Calculated properties

Crystal  Symmetry  experiment  Method  Volume per atom [Å^3/atom]
Tl$_3$Pu$_2$HfS$_6$  C2/m  -  r²SCAN+rVV10  25.4
Zr$_2$Ni$_3$P$_3$  Pnma  -  DFT (r2SCAN)  13.9
NbRhSi  Pnma  volume 14.48 Å³/atom (diffraction)  DFT (r2SCAN)  14.6
Y$_3$MgAl$_8$  P3m1  -  DFT (r2SCAN)  19.8
CoNiZn$_2$  I4/mmm  -  DFT (r2SCAN)  11.9
Hf$_2$MoO$_4$(PO$_4$)$_2$  Pbcn  -  DFT (r2SCAN)  15.5
MoSb$_2$S  C2/m  volume 23.48 Å³/atom (diffraction)  DFT (r2SCAN)  24.4
K$_3$PbMn$_2$F$_9$  P-3m1  -  r²SCAN+U  16.9
CoRhGe$_2$  Pmc2$_1$  -  DFT (r2SCAN)  14.0
Ag$_2$Cr$_3$TaS$_8$  Pmna  -  DFT (r2SCAN)  19.3
ScNi$_5$In$_7$  Imm2  -  DFT (r2SCAN)  17.1
Ba(BF4)2  R-3m  Ba(BF4)2 (C2/m): volume 12.61 Å³/atom (200 K, diffraction)  DFT (r2SCAN)  12.7